Computed values

r2SCAN meta-GGA predicts that La₂CoIrB₂ [P2₁] has a formation enthalpy of -0.56 eV per atom.

r2SCAN+rVV10 predicts that HP3-silicon(IV) sulfide has a pressure coefficient of the mean refractive index of 31.44 10⁻³ per GPa, a stress-optical constant C_max of 45.67 per TPa, a highest AO figure of merit for longitudinal acoustic waves of 21.23 10⁻¹⁵ s³/kg and a Brillouin figure (n⁷p²/ρv)_max of 1182 10⁻⁹ m² s/kg.

r2SCAN+rVV10 gives Al₇Te₁₀ [R32] a mean atomic volume of 32.1 Å³/atom.

r2SCAN meta-GGA gives stibioclaudetite (SbAsO3) [P21/c] an ion-clamped dielectric constant of 4.22.

PBE0 predicts that Ba2Te7O16 [C2] has a calculated E_g^dir of 4.87 eV, a calculated E_g (with SOC) of 4.63 eV, a density of 5.35 g/cm3 and an energy relative to competing phases of 71 meV per atom.

HSE06 hybrid DFT gives Cd₂PI [I-42d] a calculated E_g^dir of 1.99 eV and a calculated E_g (with SOC) of 1.85 eV.

r2SCAN meta-GGA predicts that Dy₃GaO₆ [Cmc2₁] has a mean atomic volume of 13.2 Å³/atom. In the lab, it shows a volume of 13.43 Å³/atom (diffraction).

HSE06 hybrid DFT predicts that PbSb2O6-type strontium metaantimonate [P-31m] has a calculated E_g^dir of 5.06 eV.

r2SCAN+rVV10 gives SiTeS [P2₁/c] a shear modulus of 7 GPa and an E of 18 GPa.

r2SCAN+rVV10 gives Sm2Hg2W3O12(SO4) [P1] (remark: 4f moments left out) a magnetic moment of 0.00 Bohr magnetons per atom.

r2SCAN+rVV10 gives Ag₂Cu₄Ta₂TeSe₇ [Cm] a shear modulus of 19 GPa and an E of 47 GPa.

Boltzmann equation in r2SCAN gives gadolinium(III) oxide [R-3c] (temperature: 300) (remark: without scattering by spins) an average lattice thermal conductivity at room temperature from the Boltzmann transport equation with r2SCAN of 10.29 W/m-K, a r2SCAN phonon thermal conductivity κ_ph in the direction of poorest heat conduction at room temperature of 9.10 W/m-K and a lattice thermal conductivity anisotropy ratio κ_max/κ_min at room temperature (BTE, r2SCAN) of 1.19. Experimentally, Gd2O3 (Ia-3) has a thermal conductivity of 0.1 W/(cm K), or 10 W/(m K).

r2SCAN+rVV10 predicts that Li3Ta3W2Fe5Ge5 [C2] has a bulk modulus of 205 GPa.

r2SCAN's bands fitted to HSE06's (with spin-orbit coupling) predicts that Cd₄Sb₃As [P2₁] (temperature: 600, bands: hse06, carriers: holes, doping: 19) has an E_g of the adopted band structure in HSE06 with spin-orbit interaction of 0.35 eV.

r2SCANh gives Ba2GeSb2P2 [I212121] a calculated E_g^dir of 1.17 eV, a density of 4.87 g/cm3 and an energy relative to competing phases of 104 meV per atom.

Boltzmann equation in r2SCAN predicts that Zn2SeS [R3m] (temperature: 300) has an average lattice thermal conductivity at room temperature from the Boltzmann transport equation with r2SCAN of 17.17 W/m-K, a r2SCAN phonon thermal conductivity κ_ph in the direction of poorest heat conduction at room temperature of 16.5 W/m-K, a lattice thermal conductivity anisotropy ratio κ_max/κ_min at room temperature (BTE, r2SCAN) of 1.06, an average phonon broadening relative to mode frequency at room temperature from the BTE with the r2SCAN functional of 1.50 % and a relative coherence contribution to the lattice thermal conductivity at room temperature (BTE, r2SCAN) of 1.00 %.